formula  symmetry  measured  theory  remark  result
monoclinic CuO  -  highest zone-centre phonon 633.5 cm⁻¹ (monoclinic tenorite, powder, in situ Raman)  optB88-vdW  without LO-TO splitting  top zone-centre optical mode 521 1/cm
B20 CoSi  -  C11 345.3 GPa (single crystal, 300 K), C12 131.3 GPa (single crystal, 300 K)  AM05  -  effective isotropic shear modulus μ 133 GPa; effective isotropic Young modulus Y 339 GPa; isotropic Poisson ratio ν 0.272; stiffness matrix element C11 423 GPa; stiffness matrix element C12 160 GPa; stiffness matrix element C13 160 GPa
CoGa2O4  Imma  -  DFT-PBEsol  -  average volume per atom 10.2 A^3/atom
karrooite (Ti2MgO5)  -  band gap 3.6 eV (298 K)  B3LYP  -  theoretical smallest direct gap 4.79 eV